crystal  symmetry  system  functional  remark  result  measured
InB2P3  P-6m2  -  PBE+D3(BJ)  -  calculated energy gap 0.00 eV  -
ordered Cd0.5Zn0.5Te  P3m1  +2% biaxial strain in the (0001) plane  PET-MAD-S 1.6 (machine-learned potential)  -  volume 32.6 Å³ per atom  -
InGaAlAs3  Cm  -1% uniaxial strain along [001]  SevenNet-l3i5 (machine-learned potential)  -  volume 25.5 Å³ per atom  -
PbCs2BrI5  I4mm  -  DFT (PBEsol)  -  density 5.167 g cm⁻³; mean distance to the closest neighbouring atom 3.158 Å; lattice parameter along the a axis 8.054 Å; c 11.77 Å; average nearest-neighbor distance at the 6-coordinate Pb site 2.934 Å  -
Mn6AuAlC2  P4/mmm  on the lattice of Mn6CuAlC2  DFT (r2SCAN)  -  magnetic moment 1.92 Bohr magnetons per atom  -
α-Si3N4  -  at 1.5 GPa  PET-OMAD-S (machine-learned potential)  -  volume 10.5 Å³ per atom  Si3N4 (P31c) at ambient pressure: volume = 10.49 Å³/atom (diffraction)
RuVBa2O6  P4/mmm  +1.2% shear strain between [100] and [001]  DFT (PBE)  -  electronic density of states near the Fermi level (within about 0.2 eV) 0.340 states/eV per atom; largest on-site spin moment 0.750 μ_B; strain energy per atom 0.582 meV/atom; shearing stress 1.207 GPa  -
GaScAs2O8  P-4  -  hybrid DFT (HSE06)  -  calculated energy gap 5.77 eV  -
LiRhAl2  Fm-3m  on the lattice of LiRhGa2  DFT (PBE)  -  mean distance to the closest neighbouring atom 2.633 Å; average nearest-neighbor distance at the 8-coordinate Al site 2.633 Å  -
NbLaBa2O6  Fm-3m  -  WC  -  calculated energy gap 3.01 eV  -
GeBi2Sb2S7  P-3m1  -  GLLB-SC  -  average electron effective mass 0.27 mₑ  -
AlMoTiC  P-3m1  at 4 GPa  PET-OMat-S (machine-learned potential)  -  volume 13.3 Å³ per atom  -
TiCs2BrI5  I4mm  -  DFT (PBEsol)  -  volume 39.5 Å³ per atom  -
ordered Sn0.125Si0.875C  P3m1  -  HSE06@PBE  -  calculated lowest direct band-gap energy E_dir 3.249 eV  -
ordered In0.25Ga0.75P0.25As0.75  Pm  -2.25% uniaxial strain along [010]  DFT (PBEsol)  -  lattice parameter along the a axis 7.049 Å; unit-cell edge length b 3.942 Å; c 7.062 Å; density 5.219 g cm⁻³; mean distance to the closest neighbouring atom 2.428 Å; shortest center-to-vertex distance in the In coordination polyhedron 2.521 Å  -
CrCaF5  C2/c  -  DFT (r2SCAN)  -  largest on-site spin moment 2.850 μ_B  -
InAs  P4/mmm  on the lattice of InSb  PBEsol+D3(BJ)  doubtful  ⟨vF⟩ 10.98 10⁵ m/s  -
Y2SSe2  P-6m2  +2% biaxial strain in the (0001) plane  DFT (PBE)  -  calculated lowest direct band-gap energy E_dir 1.594 eV  -
Zr3Te4  R-3m  -  rev-vdW-DF2  -  electronic density of states near the Fermi level (within about 0.2 eV) 0.757 states/eV per atom  -
NbInSr2O6  Fm-3m  -  DFT (PBEsol)  -  density 5.887 g cm⁻³; mean distance to the closest neighbouring atom 2.160 Å; lattice parameter along the a axis 8.145 Å; average nearest-neighbor distance at the 6-coordinate Nb site 1.962 Å  -
AlLaH6  R-3m  -  DFT-LDA  -  calculated lowest direct band-gap energy E_dir 2.847 eV  -
GeGa2Te4  -  sheet  DFT (PBE)  doubtful  WF 4.91 eV  -
TlCu2S2  I4/mmm  -  revPBE  -  volume 21.0 Å³ per atom  volume = 19.09 Å³/atom (diffraction)
Hg5CdTe6  C2  +3% biaxial strain in the (001) plane, other dimensions held  HSE06@PBE  -  calculated lowest direct band-gap energy E_dir 1.240 eV  -
InGaAsBi  Cm  -  DFT (PBEsol)  -  density 6.527 g cm⁻³; mean distance to the closest neighbouring atom 2.592 Å; lattice parameter along the a axis 14.52 Å; unit-cell edge length b 4.366 Å; c 7.632 Å; conventional unit-cell parameter β 99.90 °  -
HfZrNbN3  P-3m1  -  revPBE  -  electronic density of states near the Fermi level (within about 0.4 eV) 0.397 states/eV per atom  -
ordered Hf0.5Ti0.5O2  Pc  -1.5% uniaxial strain along [001]  PET-OMat-S (machine-learned potential)  -  strain energy per atom 2.295 meV/atom; uniaxial stress (+ tensile, − compressive) -4.509 GPa  -
B3 ZnO  -  -1.5% biaxial strain in the (111) plane  LDA (VWN)  -  calculated lowest direct band-gap energy E_dir 0.644 eV  unstrained ZnO (zinc blende, F-43m): band gap = 3.27 eV
Sn2Ni3Pd3  Pmm2  -  DFT (PBE)  -  heat of formation -0.17 eV atom⁻¹  -
LiPrOS  P4/nmm  -  DFT (PBEsol)  -  magnetic moment 0.50 Bohr magnetons per atom  -
ordered Zr0.5Ti0.5Se2  P-3m1  -  PBE+D3(BJ)  -  volume 22.3 Å³ per atom  Zr0.5Ti0.5Se2 (P2/m): volume = 23.13 Å³/atom (diffraction)
Ni4Pt3Fe5  Pm  -  MACE-MPA-0 (machine-learned potential)  without LO-TO splitting  highest Γ-point phonon frequency 228 cm⁻¹  -